Calculated properties

Compound  Space group  System  Theory  Result  expt.
K2ZnV2O7  #113  temperature: 300  r2SCAN+rVV10  lattice thermal conductivity along the c axis at 300 K (BTE, r2SCAN) 0.67 W/(m K)  -
chalcopyrite CdGeP2  I-42d  temperature: 300  DFT (r2SCAN)  lattice thermal conductivity along the c axis at 300 K (BTE, r2SCAN) 14.03 W/(m K)  thermal conductivity = 11 W/(m K) (chalcopyrite, 300 K)
CsGaSnTe4  P4/n  temperature: 300  r2SCAN+rVV10  lattice thermal conductivity along the c axis at 300 K (BTE, r2SCAN) 1.09 W/(m K)  -
Tl2MgSnTe4  #121  temperature: 300  r2SCAN+rVV10  lattice thermal conductivity along the c axis at 300 K (BTE, r2SCAN) 0.55 W/(m K)  -
CdZnSb2  P21/c  -  DFT (r2SCAN)  lattice thermal conductivity along the c axis at 300 K (BTE, r2SCAN) 1.20 W/(m K)  -
hafnon (hafnium(IV) silicate)  -  temperature: 300  DFT (r2SCAN)  lattice thermal conductivity along the c axis at 300 K (BTE, r2SCAN) 22.22 W/(m K); ratio of lattice thermal conductivity to coefficient of linear thermal expansion at 300 K (r2SCAN) 7.23 MW/m  thermal conductivity = 13.3 W/(m K) (polycrystal, 97.6% dense, 303 K, laser flash and hot disk)
Sc3In5O12  #148  temperature: 300  DFT (r2SCAN)  lattice thermal conductivity along the c axis at 300 K (BTE, r2SCAN) 8.78 W/(m K)  -
NbBO4  #141  temperature: 300  DFT (r2SCAN)  lattice thermal conductivity along the c axis at 300 K (BTE, r2SCAN) 46.14 W/(m K); ratio of lattice thermal conductivity to coefficient of linear thermal expansion at 300 K (r2SCAN) 11.57 MW/m  -